DFT results

| crystal | space group | system | functional | computed band gap [eV] | measured |
|---|---|---|---|---|---|
| V<sub>4</sub>Mo | No. 166 | - | BLYP | 0.0 | - |
| TeOI2 | Pmmn | - | HSEsol | 1.7 | - |
| PbAl<sub>2</sub>ZrO<sub>6</sub> | No. 38 | - | HSE06 | 4.6 | - |
| Sc<sub>2</sub>Cu<sub>2</sub>Al | No. 71 | - | HSE06 | 0.0 | - |
| GaAl<sub>2</sub>Se<sub>3</sub> | No. 12 | cell parameters taken from GaAl<sub>2</sub>Te<sub>3</sub> | r²SCANh | 2.0 | - |
| W<sub>2</sub>Re<sub>2</sub>S<sub>7</sub>Te | No. 6 | - | HSE06+D3(BJ) | 0.0 | - |
| Pd<sub>5</sub>Ni<sub>4</sub> | No. 12 | - | GGA-PBEsol | 0.0 | - |
| V3Cu | Cmmm | - | HSE06 | 0.0 | - |
| Ca<sub>3</sub>MgSi<sub>6</sub> | No. 6 | - | optB88-vdW | 0.0 | - |
| LuHfN<sub>2</sub> | No. 166 | - | HSE06 | 0.0 | - |
| Ga<sub>6</sub>Al<sub>2</sub>Se<sub>5</sub>S<sub>3</sub> | No. 156 | pressurized to 3 GPa | evGW0@r²SCAN | 1.7 | - |
| alpha-Ti | - | (11-20)-plane biaxial strain: +1% | r²SCAN | 0.0 | unstrained Ti (P63/mmc): band gap = 0 eV (a metal, no gap) |
| Ti4NiAg | P4/mmm | -2% biaxial strain in the (110) plane | r²SCAN | 0.0 | - |
| ordered InP<sub>0.875</sub>As<sub>0.125</sub> | No. 42 | - | SCAN0 | 2.0 | - |
| Li<sub>10</sub>Zn<sub>4</sub>O<sub>9</sub> | No. 137 | (001)-plane biaxial strain: +1% | DD-RSH-CAM | 6.1 | - |
| ordered PtSe<sub>0.125</sub>S<sub>0.875</sub> | No. 1 | uniaxial strain ε = +0.8% along [010] | GFN1-xTB (tight binding) | 0.2 | - |